{"formula": "ilmenite-type ZnSiO3", "case": "under uniaxial strain of -2.25% in the [1-100] direction", "xc": "HSE06", "remark": "without LO-TO splitting", "highest zone-center phonon [cm-1]": 821}
{"formula": "BaSr2Tl3S3Cl3", "sg": "Cm", "xc": "r2SCAN", "remark": "without LO-TO splitting", "highest zone-center phonon [cm-1]": 221}
{"formula": "Mg2CdZnO4", "sg": "R3m", "xc": "PBEsol", "remark": "without LO-TO splitting", "highest zone-center phonon [cm-1]": 587}
{"formula": "BaScAl", "sg": "I4/mmm", "xc": "PBEsol", "remark": "without LO-TO splitting", "highest zone-center phonon [cm-1]": 250}
{"formula": "MgCd2Hg2Se5", "sg": "Imm2", "xc": "r2SCAN", "remark": "without LO-TO splitting", "highest zone-center phonon [cm-1]": 293}
{"formula": "Ta2CoP", "sg": "Amm2", "xc": "PBEsol", "remark": "without LO-TO splitting", "highest zone-center phonon [cm-1]": 443}
{"formula": "SiGe", "sg": "R-3m", "case": "+2% biaxial strain in the (11-20) plane", "xc": "r2SCAN", "remark": "without LO-TO splitting", "highest zone-center phonon [cm-1]": 481, "lab value": "Si0.5Ge0.5 (diamond-type random alloy, Fd-3m): highest zone-centre phonon 490 cm⁻¹ (film, 300 K, Raman scattering)"}
{"formula": "ferroelectric LiNbO3", "sg": "R3c", "case": "+2.4% shear deformation between [0001] and [1-100]", "xc": "PBEsol", "remark": "without LO-TO splitting", "highest zone-center phonon [cm-1]": 876, "lab value": "unstrained LiNbO3 (R-3): highest zone-centre phonon 738 cm⁻¹ (powder, Raman scattering)"}